First-principles data

PBEsol+SOC predicts that BaIrSiO6 in No. 149 (uniaxial [11-20] strain of -2%) has a magnetization M of 0.0 μ_B/atom. PBEsol+U gives Au2CrO2 in No. 164 (at the lattice parameters of Ag2CrO2) a magnetization M of 0.5 μ_B/atom. HSE06 hybrid DFT gives CuNiGe3O8 in Cm (-0.75% biaxial strain in the (100) plane) (remark: doubtful: two programs disagree under PBEsol) a magnetization M of 0.2 μ_B/atom. r2SCAN+SOC gives ScIr2Pb in Fm-3m a magnetization M of 0.2 μ_B/atom. optB88-vdW predicts that ScRuCo2C in No. 123 has a magnetization M of 0.2 μ_B/atom. DFT (PBEsol) gives Mn3Pb in No. 225 (at the lattice parameters of Mn3Ge) (remark: doubtful) a magnetization M of 0.3 μ_B/atom. DFT (PBEsol) gives CoPt3 in Pm-3m (+3.6% shear strain between [110] and [001]) a magnetization M of 0.7 μ_B/atom. When unstrained Co0.25Pt0.75 (Pm-3m) is measured, the saturation moment per atom is 0.7 μB. LDA (VWN) predicts that NbNiCo4 in No. 216 has a magnetization M of 0.7 μ_B/atom. HSE06 hybrid DFT predicts that Mg3Mn2HgTe6 in No. 156 (remark: not the ground state) has a magnetization M of 0.8 μ_B/atom. HSE06 hybrid DFT gives FeCu4S4 in No. 121 (+3% [001] uniaxial strain, lateral dimensions fixed) a magnetization M of 0.4 μ_B/atom. r2SCAN+SOC gives YNiMnZn in R3m a magnetization M of 1.0 μ_B/atom. r2SCAN meta-GGA predicts that Lu2FeZnO6 in No. 148 has a magnetization M of 0.4 μ_B/atom.